{"compound": "Zn₂PCl", "space_group": "P3m1", "system": "biaxially strained by +3% in the (0001) plane", "method": "SevenNet-l3i5+D3(BJ) (machine-learned potential)", "cell volume per atom [A^3/atom]": 23.2}
{"compound": "ReVS₄", "space_group": "P6̄m2", "method": "PBE+D3(BJ)", "theoretical density [g/cm³]": 6.252, "average nearest-neighbor distance ⟨d_NN⟩ [Å]": 2.362, "length of lattice vector a [Å]": 3.132, "unit-cell parameter c [Å]": 11.42, "average distance from the V site to its 6 nearest neighbors [Å]": 2.330}
{"compound": "Tl₂Ba", "space_group": "P6₃/mmc", "method": "rSCAN", "computed bandgap [eV]": 0.00}
{"compound": "Al₄PN₃", "space_group": "P4̄3m", "method": "r2SCAN meta-GGA", "E_f [eV per atom]": -1.14}
{"compound": "cubic BaSi2", "space_group": "P4132", "method": "DFT (PBEsol)", "cell volume per atom [A^3/atom]": 24.6, "expt.": "BaSi2 (P-3m1): volume 25.20 Å³/atom (diffraction)"}
{"compound": "TaC", "space_group": "P3m1", "method": "r2SCAN meta-GGA", "N(E) within ~0.4 eV of E_F [states/eV per atom]": 0.415}
{"compound": "AlCd", "space_group": "R3̄m", "method": "r2SCAN meta-GGA", "N(E) within ~0.2 eV of E_F [states/eV per atom]": 0.343, "average Fermi velocity [10⁵ m/s]": 13.67}
{"compound": "ordered Hf₀.₅Zr₀.₅Se₂", "space_group": "P3̄m1", "system": "[11̄00]–[112̄0] shear strain: +3.6%", "method": "optB88-vdW", "remark": "without LO-TO splitting", "top zone-centre optical mode [1/cm]": 254}
{"compound": "SnLi₈O₆", "space_group": "R3̄", "method": "PBE+D3(BJ)", "CBM effective mass [m_0]": 0.59}
{"compound": "Co₃SeSn₂Te", "space_group": "R3m", "system": "biaxially strained by -4.5% in the (101̄0) plane", "method": "PET-OMat-S (machine-learned potential)", "strain energy [meV/atom]": 40.30, "mean in-plane stress σ_∥ (positive = tensile) [GPa]": -8.758}
{"compound": "Eu2Rh5B4", "space_group": "Fmmm", "method": "PBE+U", "cell volume per atom [A^3/atom]": 14.3, "expt.": "volume 13.91 Å³/atom (diffraction)"}
{"compound": "FeLi₃N₂", "space_group": "Ibam", "method": "DFT (PBEsol)", "N(E) within ~0.4 eV of E_F [states/eV per atom]": 0.374, "spin polarization around the Fermi energy [%]": -31.27, "highest spin magnetic moment among all atomic sites [μ_B]": 0.596}
{"compound": "V₃IrO₆", "space_group": "R3m", "system": "biaxially strained by -1.5% in the (0001) plane", "method": "DFT (PBE)", "out-of-plane strain ε_⊥ for the (0001) orientation [%]": 3.430}
{"compound": "VMg₄N₄", "space_group": "P4̄3m", "system": "(110)-plane biaxial strain: +2.4%, cell clamped out of plane", "method": "LAK", "N(E) within ~0.2 eV of E_F [states/eV per atom]": 0.270, "spin polarization around the Fermi energy [%]": 100, "highest spin magnetic moment among all atomic sites [μ_B]": 1.145}
{"compound": "Al₂Ru", "space_group": "I4/mmm", "system": "-1.5% [100] uniaxial strain", "method": "DFT (PBEsol)", "cell volume per atom [A^3/atom]": 13.6}
{"compound": "VO₂", "space_group": "P4₂/mnm", "system": "with the lattice vectors of SnO₂", "method": "DFT-LDA", "N(E) within ~0.2 eV of E_F [states/eV per atom]": 1.063, "spin polarization around the Fermi energy [%]": 99.98, "second-order elastic constant C11 [GPa]": 78.80, "second-order elastic constant C12 [GPa]": -35.42, "second-order elastic constant C13 [GPa]": 66.77, "second-order elastic constant C33 [GPa]": 175.7}
{"compound": "Sn₄Ir", "space_group": "Ccce", "system": "biaxially strained by -1.5% in the (001) plane", "method": "MACE-MPA-0 (machine-learned potential)", "cell volume per atom [A^3/atom]": 23.2, "expt.": "unstrained Sn4Ir (I41/acd): volume 22.66 Å³/atom (diffraction)"}
{"compound": "TaScAl₂O₇", "space_group": "Cmmm", "method": "mBJ", "computed E_g (direct) [eV]": 3.645}
{"compound": "ordered GeS₁.₅Se₀.₅", "space_group": "P3m1", "method": "MACE-MPA-0+D3(BJ) (machine-learned potential)", "cell volume per atom [A^3/atom]": 20.1}
{"compound": "Al₃P₂As", "space_group": "Imm2", "system": "biaxially strained by +2.4% in the (001) plane", "method": "PET-MAD-S 1.6 (machine-learned potential)", "cell volume per atom [A^3/atom]": 21.8}
{"compound": "ordered TiSe₀.₂₅S₁.₇₅", "system": "freestanding sheet, -0.75% uniaxial strain along the shortest lattice vector", "method": "DFT (PBEsol)", "remark": "doubtful: the cells may differ in a second way, such as a distortion that only some of them made, so their differences needn't come from the stated change", "strain energy [meV/atom]": 0.584, "in-plane uniaxial stress (+ tensile, − compressive) [N/m]": -0.652}
{"compound": "NbTa₂TiC₄", "space_group": "Cmmm", "system": "biaxially strained by +1.6% in the (001) plane", "method": "DFT (PBEsol)", "cell volume per atom [A^3/atom]": 11.0}
{"compound": "wurtzite GaP", "space_group": "P63mc", "method": "r2SCAN meta-GGA", "remark": "doubtful: it includes the strain energy of another functional's geometry", "E_f [eV per atom]": -0.50, "expt.": "GaP (cubic, F-43m): formation enthalpy -102 kJ/mol"}
{"compound": "Rb2PbSnF6", "space_group": "P4/mmm", "method": "r2SCAN meta-GGA", "E_f [eV per atom]": -2.61}